Computed values

Crystal  Symmetry  System  observed  Method  Remark  Result
tetragonal CsN2  I4/mmm, tetragonal  -  -  PBEsol  -  lattice constant a 4.549 Å; lattice constant c 7.196 Å; density 3.589 g/cm³; mean distance to the nearest neighbour 1.784 Å
PbO  -  sheet  -  LDA  -  ionization energy 4.71 eV
monoclinic Hf4VCr2N7  C2/m, monoclinic  -  -  PBEsol  -  energy of formation -1.35 eV/atom
bcc Fe  Im-3m, cubic  -  shear modulus = 82.2 GPa (averaged from the elastic constants by Kröner's method, at room temperature, by resonant ultrasound spectroscopy, on a single crystal), Young's modulus = 212 GPa (polycrystal, 293 K, flexural resonance), C11 = 233 GPa (α, single crystal)  r2SCAN  -  density of states within about 0.2 eV of the Fermi level 0.751 states/eV per atom; mean Fermi velocity 4.447 10⁵ m/s; spin polarisation near the Fermi level -67.63 %; shear modulus (Hill average) 65.10 GPa; Young's modulus (Hill average) 174.8 GPa; elastic constant C11 230.2 GPa
W3MoSSe7  P3m1  -  -  LDA  -  mean electron mass 0.46 m_e
orthorhombic Ag3Cu3Sn2  Amm2, orthorhombic  +1% uniaxial strain along [010]  -  SevenNet-0 (machine-learned potential)  -  volume 17.0 Å³/atom
orthorhombic PtNiSi2  Pmc21, orthorhombic  -3.6% uniaxial strain along [010]  -  PBEsol  -  density of states within about 0.2 eV of the Fermi level 0.213 states/eV per atom; energy relative to the unstrained cell 10.52 meV/atom; uniaxial stress, positive in tension -7.061 GPa
orthorhombic NbMoCSi  Pmm2, orthorhombic  -  -  LDA  -  energy of formation -0.14 eV/atom
orthorhombic Li2FeO3  Cmc21, orthorhombic  -  -  r2SCAN+rVV10  -  largest spin moment on one atom 3.054 μB
orthorhombic TaMoSn2S8  Pmm2, orthorhombic  -  -  rev-vdW-DF2  doubtful: it relaxed to a cell whose proportions differ from the given one's by over 8%  calculated band gap 0.00 eV
rhombohedral Li2TaNbO6  R-3, rhombohedral  +2.4% biaxial strain in the (0001) plane, other dimensions held  -  PBEsol  -  energy relative to the unstrained cell 10.66 meV/atom; mean in-plane stress, positive in tension 6.817 GPa
wurtzite ZnSe  -  +1% biaxial strain in the (0001) plane  unstrained ZnSe (P63mc): volume = 22.39 Å³/atom (diffraction)  PBEsol  -  volume 22.7 Å³/atom
monoclinic MoV3O8  C2/m, monoclinic  -  -  r2SCAN  -  volume 10.2 Å³/atom
WMoTe4  Cc  -  -  optB88-vdW  -  calculated band gap 0.82 eV
orthorhombic Pd2GeSi  Pmc21, orthorhombic  -  -  rSCAN  -  density of states within about 0.2 eV of the Fermi level 0.268 states/eV per atom
HfTiSe4  -  sheet, +2.25% biaxial strain in its plane  -  PBE  -  ionization energy 5.48 eV
CuRuIrNi  F-43m  -  -  PBEsol  -  energy of formation 0.30 eV/atom
monoclinic Ge8Si7C  Cm, monoclinic  -  -  PET-OMat-S (machine-learned potential)  without LO-TO splitting  top optical phonon 652 cm-1
trigonal MgSnN2  P3m1, trigonal  -  -  PBE  -  lowest optical phonon at the zone centre (negative if imaginary) 128.6 cm⁻¹
WGe2  I4/mmm  -  -  PBEsol  -  lowest optical phonon at the zone centre (negative if imaginary) 171.1 cm⁻¹
hcp Ni  -  spins ferromagnetic  Ni (fcc, Fm-3m): saturation moment per atom = 0.6 μB  PBEsol  -  net moment 0.64 μB/atom
trigonal SnSi3C2Ge2  P3m1, trigonal  -  -  PBEsol  -  density of states within about 0.2 eV of the Fermi level 0.152 states/eV per atom
hexagonal LuOs3B2  P6/mmm, hexagonal  -  volume = 13.16 Å³/atom (diffraction)  CHGNet 0.3.0 (machine-learned potential)  -  volume 13.3 Å³/atom
tetragonal Na2Mg5Sn3  I4/mmm, tetragonal  -  -  PET-OMAD-S (machine-learned potential)  -  volume 25.4 Å³/atom